Simulation summary

formula & symmetry & case & lab value & method & result \\
\hline
sillimanite (Al2SiO5) & Pnma & neutral Al vacancy (4-fold site), 32-atom cell & undoped Al2SiO5 (Pnma): band gap 9.1 eV (single crystal, XPS valence edge plus core-level electron energy loss onset) & HSE06+D3(BJ) & calculated widest gap in the density of states around E$_F$ 4.052 eV; calculated E$_{gap}$ (HOMO-LUMO) 2.377 eV; total spin moment m$_s$ of the cell 3 Bohr magnetons; largest local spin magnetic moment μ$_{spin}$ 0.742 Bohr magnetons \\
trigonal Si$_2$CGe & #156 & (11$\bar{2}$0) face, 5.2 Å film & - & r²SCAN & E$_{surf}$ 0.76 J m⁻² \\